First-principles data

crystal & symmetry & case & method & remark & result & expt. \\
\hline
rhombohedral AuZn3 & R-3m, no. 166 & - & PET-OMAD-S (machine-learned potential) & - & lowest optical phonon at the zone centre (negative if imaginary) 44.16 cm⁻¹ & - \\
spinel CdIn2O4 & Fd-3m & -1% biaxial strain in the (110) plane & HSE06@PBE & - & calculated band gap 2.3 eV & - \\
monoclinic CuH2KTe2 & Pm, no. 6 & - & r2SCANh & - & calculated band gap 1.8 eV & - \\
B19 AuCd & Pmma, no. 51 & - & DFT-PBE & - & density of states within about 0.2 eV of the Fermi level 0.301 states/eV per atom; mean Fermi velocity 11.59 10⁵ m/s & - \\
rock-salt hafnium(III) nitride & - & - & rSCAN & - & elastic constant C44 131.1 GPa; Poisson's ratio (Hill average) 0.254; longitudinal speed of sound in a polycrystal 6.125 km/s; transverse speed of sound in a polycrystal 3.516 km/s; elastic Debye temperature 515.9 K & C44 = 150 GPa (295 K, neutron scattering), Poisson's ratio = 0.25 (cubic), Debye temperature = 421 K (B1, calorimetric, computed per mole of metal atoms, not per mole of all atoms, low-temperature specific heat) \\
hexagonal C12Li & P6/mmm, no. 191 & - & DFT-r2SCAN & - & density of states within about 0.4 eV of the Fermi level 0.122 states/eV per atom & - \\
orthorhombic CoFeMnNi & Pmmm, no. 47 & - & DFT (LDA) & - & magnetic moment 1.0 μB/atom & CoFeMnNi (fcc, Fm-3m): saturation moment per atom = 0.19 μB (as-cast, not at 0 K) \\
rhombohedral Cs2F12Zn3Zr & R-3m, no. 166 & biaxial ε∥ = +1.2%, (0001) plane & DFT-PBE & - & energy relative to the unstrained cell 1.424 meV/atom; mean in-plane stress, positive in tension 1.052 GPa & - \\
BaSrHf2O6 & P4/mmm & -1% uniaxial strain along [010] & PBE+D3(BJ)-ATM & - & hole mass (harmonic mean over directions) 1.305 m_e; energy relative to the unstrained cell 1.073 meV/atom; uniaxial stress, positive in tension -2.391 GPa & - \\
hexagonal B2NP & P-6m2, no. 187 & - & DFT (LDA) & - & lowest optical phonon at the zone centre (negative if imaginary) -218.9 cm⁻¹ & - \\
monoclinic MoSi8W3 & C2/m, no. 12 & +3% (010) biaxial strain, out-of-plane dimension fixed & DFT-PBE & - & density of states within about 0.4 eV of the Fermi level 0.158 states/eV per atom & - \\
ScCuCr2S4 & P4/mmm & at 2.5 GPa & DFT-r2SCAN & - & volume 16 Å³/atom & - \\
tetragonal CuNiSn & I4/mmm, no. 139 & - & PET-OMat-S (machine-learned potential) & - & volume 15 Å³/atom & - \\
cubic In3N4Sc & Pm-3m, no. 221 & biaxial ε∥ = -4.5%, (001) plane & DFT-PBEsol & without LO-TO splitting & highest zone-center phonon 604 cm-1 & - \\
Ti2Ag & I4/mmm & +1% biaxial strain in the (001) plane & EAM (force field) & - & energy relative to the unstrained cell 1.003 meV/atom; mean in-plane stress, positive in tension 0.730 GPa & - \\
trigonal Al4AsGa2PSb4 & P3m1, no. 156 & - & DFT-PBEsol & doubtful: the gap is so narrow that the bands may be crossed or inverted & calculated smallest direct gap 0.038 eV & - \\